antifluorite Na2S (space group Fm-3m) by GGA-PBEsol -> bulk modulus K 30 GPa [measured: bulk modulus 49.4 GPa (antifluorite)]
AgLa (space group Pm-3m) by GGA-PBEsol -> bulk modulus K 58 GPa [measured: bulk modulus 48.9 GPa (270 K, from measured elastic constants)]
fcc nickel hydride by PET-OMAD-S (machine-learned potential) -> bulk modulus K 240 GPa [measured: bulk modulus 191 GPa (gamma2, fcc metal lattice with octahedral H (rocksalt), powder, 300 K, x-ray diffraction equation of state)]
RuC<sub>2</sub> (space group Pmmn) by GGA-PBEsol -> bulk modulus K 182 GPa
CaCu<sub>5</sub> (space group P6/mmm) by PET-OMAD-S (machine-learned potential) -> bulk modulus K 98 GPa
ordered Mg<sub>0.25</sub>Zn<sub>0.75</sub>F<sub>2</sub> (space group Immm) by GGA-PBEsol -> bulk modulus K 109 GPa
TiCu<sub>2</sub>Al (space group Fm-3m) by GGA-PBEsol -> bulk modulus K 148 GPa
rock-salt niobium carbide, 2.5 GPa by GGA-PBEsol -> bulk modulus K 332 GPa [measured: NbC (NaCl type, Fm-3m) at ambient pressure: bulk modulus 311 GPa]